When rhombohedral ScCuS2 in R-3m, rhombohedral is calculated with DFT (r2SCAN), the hole eff. mass (directional harmonic avg.) is 0.498 m_e, the elastic stiffness constant C11 is 91.08 GPa, the elastic stiffness constant C12 is 32.85 GPa, the elastic stiffness constant C13 is 56.07 GPa and the elastic stiffness constant C33 is 237.2 GPa.

We ran MACE-MPA-0 (machine-learned potential) on Mg2FePN4 in Fmm2 and found that its Debye temperature (elastic) is 661.9 K.

We ran DFT (r2SCAN) on tetragonal Cd2GeSiAs4 in I-42m, tetragonal and found that its formation energy is -0.09 eV atom⁻¹.

When 51R-SiC (under uniaxial strain of +1.2% in the [0001] direction) is calculated with rSCAN, the calculated min. direct gap is 3.541 eV. In the lab, unstrained SiC (cubic, F-43m) shows a smallest direct gap of 6.0 eV (300 K).

We ran DFT-PBEsol on tetragonal CrMnPt4Al2 in P4mm, tetragonal and found that its magnetization M is 0.00 μB/atom.

When rhombohedral ordered In0.4Ga0.6N in R3m, rhombohedral is calculated with mBJ, the calculated electronic band gap is 1.19 eV. In experiments on In0.4Ga0.6N (alloy, P63mc), the band gap is 2.05 eV (film, optical transmission).

We ran hybrid DFT (HSE06) on orthorhombic TaCu in Cmcm, orthorhombic and found that its compression modulus is 171 GPa.

We ran HSEsol on rhombohedral Pt3NiS8 in R-3m, rhombohedral and found that its calculated electronic band gap is 0.63 eV.

When trigonal Ni2InSn2 in P3m1, trigonal is calculated with PET-OMat-S (machine-learned potential), the polycrystalline shear modulus in the Voigt-Reuss-Hill approximation is 22.04 GPa, the Young's modulus (Voigt–Reuss–Hill average) is 61.07 GPa, the elastic stiffness constant C11 is 112.5 GPa, the elastic stiffness constant C12 is 74.59 GPa, the elastic stiffness constant C13 is 73.36 GPa and the elastic stiffness constant C33 is 132.2 GPa.

We ran vdW-DF3-opt2 on TeSe3O8 in Pm (+2% uniaxial strain along [010]) and found that its calculated min. direct gap is 3.482 eV.

When hexagonal Au2SnSb in P-6m2, hexagonal is calculated with AM05, the volume per atom is 22.8 Å³ per atom.

When rhombohedral Al3B4N6As in R3m, rhombohedral (+0.8% (0001) biaxial strain) is calculated with TPSS, the calculated electronic band gap is 0.00 eV.